Simulation summary

Formula, Symmetry, experiment, Theory, Result
hexagonal tripotassium arsenide, P63/mmc, -, r2SCAN+rVV10, valence-band separation E_v1 − E_v2 0.00 eV
α-gadolinium disilicate, -, volume 12.29 Å³/atom (diffraction), r2SCAN, cell volume per atom 12 A^3/atom
triclinic La6CrGe2Se14, P1, -, r2SCAN+rVV10 shifted to the HSE06 gap, refractive index at 589 nm at 59° to the c axis 2.67; refractive index at 589 nm at 40° to the c axis 2.79; refractive index n at 28° from [100] (λ = 589 nm) 2.87
TlMnAuS2, Cmme, -, r2SCAN, CBM effective mass 0.34 m_e